DFT results

At the EAM (force field) level, hexagonal TiTaCu2 intermetallic [P-6m2, no. 187] shows an atomic volume of 15 Å3/atom.
According to PET-OMAD-S (machine-learned potential), merenskyite (palladium ditelluride) has an atomic volume of 24 Å3/atom. As measured, PdTe2 (P-3m1) has a volume of 23.90 Å³/atom (113 K, diffraction).
According to DFT (PBEsol), cubic CdIn2 intermetallic [Fm-3m, no. 225] has an atomic volume of 26 Å3/atom.
According to EAM (force field), delta-Ni2Al3 [P-3m1, no. 164] has an atomic volume of 16 Å3/atom.
At the r2SCAN meta-GGA level, delafossite CuLaO2 [R-3m, no. 166] shows an atomic volume of 18 Å3/atom. Experimentally, it has a volume of 18.10 Å³/atom (diffraction).
At the DFT (PBEsol) level, tetragonal gallium aluminum phosphide GaAlP2 [P-4m2, no. 115] shows an atomic volume of 20 Å3/atom.
According to PET-MAD-S 1.6 (machine-learned potential), perovskite KZnF3 [Pm-3m] has an atomic volume of 13 Å3/atom. Experimentally, it has a volume of 13.29 Å³/atom (diffraction).
At the LAK level, loellingite iron diarsenide (at 20 GPa) shows an atomic volume of 14 Å3/atom. As measured, FeAs2 (Pnnm) at ambient pressure has a volume of 15.23 Å³/atom (diffraction).
According to DFT (PBE), B1 tantalum carbide has an atomic volume of 11 Å3/atom. Measurements on it find a volume of 11.04 Å³/atom (diffraction).
At the PET-OMat-S (machine-learned potential) level, rutile tin dioxide [P42/mnm, no. 136] (biaxial ε∥ = +1.5%, (001) plane) shows an atomic volume of 13 Å3/atom. Measurements on unstrained SnO2 (P42/mnm) find a volume of 11.91 Å³/atom (diffraction).
According to PET-OMAD-S (machine-learned potential), CdPdF6 [R-3] has an atomic volume of 14 Å3/atom. In experiments on CdPdF6 (R-3), the volume is 13.40 Å³/atom (diffraction).
At the PET-OMAD-S (machine-learned potential) level, trigonal gallium aluminum phosphide Ga3AlP4 [P3m1, no. 156] shows an atomic volume of 20 Å3/atom.
At the DFT (PBEsol) level, AuGaO2 [P63/mmc] shows an atomic volume of 12 Å3/atom.
At the Stillinger-Weber (force field) level, orthorhombic CdS (cadmium sulfide) [Cmc21, no. 36] shows an atomic volume of 25 Å3/atom. Experiment gives CdS (F-43m) a volume of 24.81 Å³/atom (diffraction).
At the DFT (PBEsol) level, cubic tin telluride shows an atomic volume of 31 Å3/atom. When it is measured, the volume is 31.55 Å³/atom (diffraction).
According to DFT (PBEsol), AlB2-type yttrium diboride [P6/mmm, no. 191] (+2% strain applied along the [11-20] axis) has an atomic volume of 12 Å3/atom. In the lab, unstrained YB2 (P6/mmm) shows a volume of 11.98 Å³/atom (diffraction).
According to SevenNet-0 (machine-learned potential), hexagonal CsCdBr3 (cesium cadmium bromide) [P63/mmc, no. 194] has an atomic volume of 37 Å3/atom. Experimentally, CsCdBr3 (P63mc) has a volume of 34.87 Å³/atom (293 K, diffraction).
According to DFT-LDA, chalcopyrite CuTlSe2 has an atomic volume of 24 Å3/atom. In the lab, it shows a volume of 24.81 Å³/atom (diffraction).
According to PET-MAD-S 1.6 (machine-learned potential), zinc-blende InP [F-43m] (-1.5% uniaxial strain along [111]) has an atomic volume of 26 Å3/atom. In the lab, unstrained InP (F-43m) shows a volume of 25.03 Å³/atom (diffraction).
According to DFT (PBE), monoclinic magnesium zinc selenide MgZn3Se4 [Cm, no. 8] has an atomic volume of 24 Å3/atom.
According to DFT (PBEsol), zinc-blende aluminum arsenide (-0.5% strain applied along the [111] axis) has an atomic volume of 23 Å3/atom. In the lab, unstrained AlAs (F-43m) shows a volume of 22.67 Å³/atom (diffraction).
According to GFN1-xTB (tight binding), hcp ruthenium [P63/mmc, no. 194] has an atomic volume of 14 Å3/atom. In the lab, Ru (P63/mmc) shows a volume of 13.55 Å³/atom (diffraction).
At the PET-OMAD-S (machine-learned potential) level, tetragonal potassium lithium telluride KLiTe [P4/nmm, no. 129] shows an atomic volume of 29 Å3/atom. Experimentally, it has a volume of 30.12 Å³/atom (diffraction).
At the DFT-LDA level, cubic MgAgSb (magnesium silver antimonide) [F-43m, no. 216] shows an atomic volume of 22 Å3/atom. As measured, MgAgSb (I-4c2) has a volume of 22.27 Å³/atom (diffraction).